compound & symmetry & case & theory & remark & result & measured \\
\hline
LaPtAlSi2 & I4mm & (100) surface, 8.7 Å film & r²SCAN+SOC & - & density of states N(E) averaged over approximately E$_{F}$ ± 0.2 eV 0.404 states/eV per atom & - \\
Ni$_{4}$Pd & - & film with its surfaces parallel to the (110) planes, film thickness ~8 Å, {210}-oriented with respect to the parent cubic axes, Pt in place of the outermost Ni & PBEsol & - & density of states N(E) averaged over approximately E$_{F}$ ± 0.2 eV 1.562 states/eV per atom; spin polarization ratio near the Fermi energy -69.38 %; highest spin moment of any atom 0.835 μ_B & - \\
GaAgSc(10$\bar{1}$0) slab & P$\bar{6}$2m & film 19.2 angstroms in thickness & r²SCAN & doubtful & density of states N(E) averaged over approximately E$_{F}$ ± 0.2 eV 0.485 states/eV per atom & - \\
ordered NiGe$_{0.5}$Si$_{0.5}$(010) slab & Pmc2$_{1}$ & film 16.9 angstroms in thickness & PBEsol & - & density of states N(E) averaged over approximately E$_{F}$ ± 0.2 eV 0.427 states/eV per atom & - \\
Sc$_{5}$CO$_{5}$(100) slab & C2/m & film 4.7 angstroms in thickness & PBEsol & - & density of states N(E) averaged over approximately E$_{F}$ ± 0.2 eV 0.223 states/eV per atom & - \\
Au5Zn2Al2 & C2/m & (010) surface, 6.5 Å film & r²SCAN & - & density of states N(E) averaged over approximately E$_{F}$ ± 0.2 eV 0.318 states/eV per atom & - \\
Y$_{2}$MgCa & - & film with its surfaces parallel to the (110) planes, with a thickness of about 8 Å, orientation given in the ordered crystal's own axes & EV93 & - & density of states N(E) averaged over approximately E$_{F}$ ± 0.2 eV 1.415 states/eV per atom & - \\
SnNiCuAg(010) slab & Ama2 & film 8.9 angstroms in thickness & r²SCAN+rVV10 & doubtful & density of states N(E) averaged over approximately E$_{F}$ ± 0.2 eV 0.479 states/eV per atom & - \\
CuInSn & F-43m & (110) surface, 17.8 Å film & PBEsol & doubtful & density of states N(E) averaged over approximately E$_{F}$ ± 0.2 eV 0.332 states/eV per atom & - \\
Ag$_{5}$Ti$_{2}$(110) slab & I4/mmm & film 8.2 angstroms in thickness & HSE06 & - & density of states N(E) averaged over approximately E$_{F}$ ± 0.2 eV 0.514 states/eV per atom & - \\
Al$_{2}$Ir$_{2}$La(100) slab & P4/nmm & film 6.4 angstroms in thickness & HSE06 & - & density of states N(E) averaged over approximately E$_{F}$ ± 0.2 eV 0.466 states/eV per atom & - \\
ScTe$_{2}$(001) slab & Immm & film 13.5 angstroms in thickness & HSE06 & doubtful & density of states N(E) averaged over approximately E$_{F}$ ± 0.2 eV 0.300 states/eV per atom & - \\
In$_{2}$RhBa(001) slab & Cmcm & film 4.0 angstroms in thickness & rMS-RPBEl & - & density of states N(E) averaged over approximately E$_{F}$ ± 0.2 eV 1.233 states/eV per atom & - \\
Y3AsS2 & Immm & (100) surface, 7.9 Å film & r²SCAN & - & density of states N(E) averaged over approximately E$_{F}$ ± 0.2 eV 0.457 states/eV per atom & - \\
Nb$_{2}$ScB$_{4}$(100) slab & Immm & film 7.8 angstroms in thickness & r²SCAN & - & density of states N(E) averaged over approximately E$_{F}$ ± 0.2 eV 0.454 states/eV per atom & - \\
In$_{5}$Ge(010) slab & Cmmm & film 8.2 angstroms in thickness & r²SCAN & - & density of states N(E) averaged over approximately E$_{F}$ ± 0.2 eV 0.459 states/eV per atom & - \\
Al$_{5}$Ni$_{2}$Pt$_{2}$Rh(110) slab & P4/mmm & film 6.2 angstroms in thickness & HSEsol+SOC & - & density of states N(E) averaged over approximately E$_{F}$ ± 0.2 eV 0.309 states/eV per atom & - \\
MoCrCN(11$\bar{2}$0) slab & P3m1 & film 4.2 angstroms in thickness & r²SCAN+rVV10 & - & density of states N(E) averaged over approximately E$_{F}$ ± 0.2 eV 0.578 states/eV per atom & - \\
GaZr$_{2}$Y(010) slab & Cmcm & film 10.3 angstroms in thickness & PBEsol & - & density of states N(E) averaged over approximately E$_{F}$ ± 0.2 eV 1.108 states/eV per atom & - \\
VNbTa$_{3}$(010) slab & C2/m & film 9.1 angstroms in thickness & PBEsol & - & density of states N(E) averaged over approximately E$_{F}$ ± 0.2 eV 1.424 states/eV per atom & - \\
Sn$_{4}$PtIr(101) slab & P4/mmm & film 7.4 angstroms in thickness & SCAN+rVV10 & - & density of states N(E) averaged over approximately E$_{F}$ ± 0.2 eV 0.324 states/eV per atom & - \\
ZnNbTi$_{2}$(100) slab & I4/mmm & film 3.9 angstroms in thickness & r²SCAN+SOC & - & density of states N(E) averaged over approximately E$_{F}$ ± 0.2 eV 1.189 states/eV per atom & - \\
NiIr$_{2}$Ca$_{2}$(100) slab & Immm & film 10.8 angstroms in thickness & v2-sregTM & doubtful & density of states N(E) averaged over approximately E$_{F}$ ± 0.2 eV 0.759 states/eV per atom & - \\
OsYBa$_{2}$O$_{6}$ & Fm$\bar{3}$m & - & PBEsol & not the ground state & density of states N(E) averaged over approximately E$_{F}$ ± 0.2 eV 0.307 states/eV per atom; spin polarization ratio near the Fermi energy 33.66 %; highest spin moment of any atom 1.301 μ_B & ordered moment = 1.65 μB (cubic ordered double perovskite, for Os, 3.5 K, magnetic neutron powder diffraction) \\
Ni$_{2}$Fe$_{3}$ & Pmna & - & PBEsol & - & density of states N(E) averaged over approximately E$_{F}$ ± 0.2 eV 0.948 states/eV per atom; spin polarization ratio near the Fermi energy -43.80 %; polycrystalline shear modulus in the Voigt-Reuss-Hill approximation 77.14 GPa; Young's modulus (Voigt–Reuss–Hill average) 204.3 GPa; highest spin moment of any atom 2.574 μ_B; polycrystalline Poisson's ratio ν (Hill average) 0.325 & Fe0.60Ni0.40 (alloy, Fm-3m): shear modulus = 72 GPa (paramagnetic-state modulus); Fe0.6Ni0.4 (alloy, Fm-3m): ordered moment = 2.44 μB (polycrystal, for Fe, 298 K, disordered, neutron scattering) \\
ZnMoZrHf(110) slab & P4mm & film 9.5 angstroms in thickness & r²SCAN+SOC & - & density of states N(E) averaged over approximately E$_{F}$ ± 0.2 eV 0.974 states/eV per atom & - \\
TaNb2Si6 & C222 & (001) surface, 19.7 Å film & PBEsol & - & density of states N(E) averaged over approximately E$_{F}$ ± 0.2 eV 0.536 states/eV per atom & - \\
Ga$_{3}$Co$_{2}$La$_{3}$(010) slab & C2/m & film 10.9 angstroms in thickness & PBEsol & - & density of states N(E) averaged over approximately E$_{F}$ ± 0.2 eV 0.766 states/eV per atom & - \\
RhMn$_{3}$ & - & film with its surfaces parallel to the (111) planes, slab thickness of about 8 Å & PBEsol & - & density of states N(E) averaged over approximately E$_{F}$ ± 0.2 eV 1.354 states/eV per atom & - \\
Sn$_{2}$AuSb(11$\bar{2}$0) slab & R$\bar{3}$m & film 8.4 angstroms in thickness & r²SCAN & - & density of states N(E) averaged over approximately E$_{F}$ ± 0.2 eV 0.426 states/eV per atom & - \\
Zr$_{4}$Sb$_{2}$AsP(11$\bar{2}$0) slab & P$\bar{3}$m1 & film 5.7 angstroms in thickness & PBEsol & - & density of states N(E) averaged over approximately E$_{F}$ ± 0.2 eV 0.403 states/eV per atom & - \\
MgLaNiAl & - & (110) film, about 8 Å thick (on the ordered crystal's own axes), with Tl for the outermost Al & PBEsol & - & density of states N(E) averaged over approximately E$_{F}$ ± 0.2 eV 0.801 states/eV per atom & - \\